With DFT-PBEsol, we obtain for wurtzite indium phosphide an incompressibility of 66 GPa. As measured, InP (F-43m) has a bulk modulus of 72.5 GPa.
With DFT (LDA), we obtain for potassium azide (KN3) (P4/mmm, tetragonal) a formation enthalpy of -0.42 eV atom⁻¹. Measurements on KN3 (I4/mcm) find a formation enthalpy of -0.33 kcal/mol.
With HSE06@PBE, we obtain for MgZn3S4 (magnesium zinc sulfide) (Pmm2, orthorhombic) a computed band-gap energy of 3.38 eV. In the lab, Zn0.75Mg0.25S (alloy, P63mc) shows a band gap of 3.95 eV (film, 300 K, optical transmission).
Calculations on HfSi2O6 (C222, orthorhombic) with DFT-PBEsol yield an atomic volume of 17.0 Å³ per atom.
Calculations on Zn4S3Se (Pm, monoclinic) with DFT-PBEsol yield a hole effective mass (harmonic mean over directions) of 0.383 m₀.
With DFT-PBEsol, we obtain for In6P3As2Sb (P-4m2, tetragonal) (+3% shear, axes [100] and [001]) an energy difference ΔE with respect to the unstrained lattice of 2.690 meV per atom and a τ of 1.043 GPa.
Calculations on Mo4SeTe7 (P3m1, trigonal) (uniaxial strain ∥ [1-100]: +1%, transverse dimensions constant) with rev-vdW-DF2 yield a mean nearest-neighbour distance of 2.709 Å, a shortest Mo–neighbor distance in the first coordination shell of 2.580 Å and a longest Mo bond length in the first coordination shell of 2.750 Å.
Calculations on RuCoNiSi6 (ruthenium cobalt nickel silicide) (P3m1, trigonal) (+1.5% equibiaxial strain in (10-10)) with PET-OMat-S (machine-learned potential) yield an energy difference ΔE with respect to the unstrained lattice of 3.191 meV per atom and an average in-plane stress (tensile positive) of 2.475 GPa.